Computed values

AlTi [P$\bar{6}$m2, hexagonal]
functional: AM05
remark: doubtful
net magnetic moment μ: 0.00 μB/atom

wurtzite AlAs [P6$_{3}$mc, hexagonal]
functional: AM05
remark: without LO-TO splitting
maximum zone-center phonon frequency (no LO-TO splitting): 357 cm-1
lab value: AlAs (zinc blende, F-43m): highest zone-centre phonon 363 cm⁻¹ (Raman)